With DFT-r2SCAN, we obtain for TlCuF₆ (space group R3̄) a volume of 12.9 Å3/atom.
With r²SCAN+U, we obtain for TlMoF₆ (space group C2/m) a volume of 16.6 Å3/atom.
With r²SCAN+D4, we obtain for Sb₂O₃ (space group Pccn) a volume of 16.5 Å3/atom. In experiments on it, the volume is 16.56 Å³/atom (diffraction).
With DFT-r2SCAN, we obtain for PdPtSe₂ (space group Pmmm) a volume of 21.8 Å3/atom.